Calculated properties

formula, symmetry, system, experimental value, method, remark, result
Hf₃CN₂, "Immm, orthorhombic", -, -, r²SCAN, -, density ρ 13.38 g/cm³; energy relative to competing phases 2 meV/atom; crystal binding energy relative to isolated atoms 7.73 eV per atom; total DOS at the Fermi energy 0.25 per eV per atom
Rh5HgGa4, P4/mmm, -, -, "r2SCAN, from the Fermi surface", -, mean plasma frequency 4.61 eV
thallium gold chloride (TlAuCl₄), "C2/c, monoclinic", -, -, r2SCAN+rVV10, -, modulus of rigidity (G) 6 GPa; modulus of elasticity in tension 17 GPa
copper titanium sulfide (Cu₄TiS₄), "I-42m, tetragonal", -, -, r2SCAN+rVV10, -, magnetic moment per atom 0.00 Bohr magnetons per atom
ordered TiGe₀.₂₅Si₁.₇₅, "P-1, triclinic", (010) slab, -, RPBE, -, ΔE_O (RPBE) -0.525 eV
Gd₂OS₂, "Pnma, orthorhombic", -, -, "PBEsol ΔSCF, scaled to measurement", -, estimated lowest 4f→5d absorption energy of Ce³⁺ 2.69 eV
gallium tin oxide (Ga₂SnO₄), "Ama2, orthorhombic", -, -, r²SCAN, -, total (electronic + ionic) dielectric constant 15.0
Ca4ZrTi3Ge4O20, P-1, Te on Ti's site, -, the study of a defect in HSE06 (with r2SCAN's lattice and size correction), -, "HSE06 donor ionization energy 1.55 eV; min(E_T − E_V, E_C − E_T) for the deepest defect level in HSE06 1.55 eV"
defect chalcopyrite HgAl₂S₄, -, (101) slab, -, r²SCAN, may be polar, specific surface energy 0.52 J/m^2
strontium yttrium niobium oxide (Sr₂YNbO₆), "P2₁/c, monoclinic", -, -, r²SCAN, -, E_f -3.39 eV per atom
silver zinc indium telluride (AgZn₂InTe₄), "I-4, tetragonal", "temperature: 300, carriers: electrons, doping: 19", -, r2SCAN's bands with HSE06's correction to the gap (with spin-orbit coupling), -, calculated band-gap energy (incl. SOC) 1.06 eV
stannite-type Cu₂ZnSiS₄, -, NM calculation, "Cu2ZnSiS4 (Pmn21): volume 18.26 Å³/atom (296 K, diffraction)", r²SCAN, -, volume per atom 17.9 Å³/atom
ErAgSn intermetallic, "P6₃mc, hexagonal", -, -, r2SCAN+rVV10, -, volume per atom 22.8 Å³/atom
platinum tin sulfide (PtSnS), "P2₁3, cubic", -, -, r2SCAN+rVV10, -, incompressibility 130 GPa
Na₂Fe₂Ge₂N, "C2/m, monoclinic", neutral Vac_{N}, -, r²SCAN, -, total magnetic moment difference (cell with one vacancy minus perfect cell) 0.00 μ_B
zirconium selenide (ZrSe₃), "P2₁/m, monoclinic", -, optical gap 1.25 eV (ZrSe3 type), HSE06+D3, -, calculated E_g^dir 1.09 eV; calculated band-gap energy (incl. SOC) 0.62 eV; density ρ 6.07 g/cm³; energy relative to competing phases -101 meV/atom
famatinite (Cu₃SbS₄), -, (102) slab, -, "PET-MAD, on structures that it relaxed and DFT didn't", "on (102), O next to Cu, H to S", "E_a(H₂O(g) dissociative adsorption, MLIP//MLIP) 0.78 eV; ΔE‡(H₂O* dissociation, MLIP//MLIP) 1.32 eV; E_TS for H₂O dissociation (relaxed and evaluated with an ML potential) 0.782 eV; machine-learned force field (MLFF) energy of side-by-side H₂O dissociation products at MLFF-optimized geometries 0.66 eV"
BaBS₃, "P2₁/c, monoclinic", -, -, r²SCAN, -, volume per atom 28.1 Å³/atom
mercury beryllium telluride (HgBeTe₂), "I-42d, tetragonal", -, -, r2SCAN+rVV10, -, E_f -0.30 eV per atom
Ag2ZnGeS4, I-42m, -, -, r²SCAN, -, magnetic moment per atom 0.00 Bohr magnetons per atom
calcium aluminum oxide (CaAl₂O₄), "P2₁/m, monoclinic", (010) slab, -, r2SCAN+rVV10, -, E_vac − E_VBM 5.63 eV
Cs₂₄Cr₇O₂₄(AsO₄), "P1, triclinic", -, -, HSE06, -, E_f -1.68 eV per atom
bismuth indium sulfide (BiIn₃S₆), "P2₁/m, monoclinic", (20-1) slab, -, r2SCAN+rVV10, -, semi-local DFT electron affinity (EA) 4.00 eV; E_vac − E_VBM (semilocal DFT) 5.88 eV
Ti₂ZnAl intermetallic, "P4/mmm, tetragonal", -, -, PBEsol, -, calculated band gap E_g 0.00 eV
BaSr₃Sb₂O, "I4mm, tetragonal", -, -, HSE06, -, calculated E_g^dir 1.34 eV; calculated band-gap energy (incl. SOC) 1.13 eV
ThCr2Si2-type SrRh₂As₂, -, (103) slab, -, the study of adsorption in HSE06 (starting from r2SCAN's structures), -, HSE06 adsorption energy of H -0.19 eV; adsorption energy E_ads of CO calculated with the HSE06 hybrid functional -1.366 eV; difference in adsorption energy (H minus CO) at the HSE06 level 1.17 eV
lanthanum vanadium oxide (La₃VO₆), "Cmc2₁, orthorhombic", -, -, r2SCAN+U, the magnetic order is undecided, max. atomic moment 1.44 μ_B; magnetization 0.15 T; energy by which FM order is favored over the best competing order 0.0 meV per magnetic atom
Y₃Sb₂Se, "Immm, orthorhombic", -, -, r2SCAN+rVV10, -, elongation of the equilibrium morphology 1.02; Wulff shape flatness 1; Wulff area ratio A_{hkl}/A_total for the dominant form 67 %; Wulff-shape surface energy Σγ_hkl A_hkl/ΣA_hkl 0.72 J/m^2; formation energy ΔE_f for a 5 nm crystallite -1.450 eV per atom; sphericity Ψ of the equilibrium particle shape 0.81
CaLaAlO4, Cmcm, -, -, r²SCAN, -, incompressibility 168 GPa
AgMg2InSe4, Cm, -, -, r2SCAN+rVV10, -, E_form of the lowest-energy stoichiometric antisite pair 0.09 eV
tantalum antimonide (Ta₅Sb₄), "I4/m, tetragonal", -, -, r2SCAN+rVV10, -, magnetic moment per atom 0.00 Bohr magnetons per atom
vanadium selenide (VSe₂), "P6₃/mmc, hexagonal", -, -, r2SCAN+rVV10, -, volume per atom 20.5 Å³/atom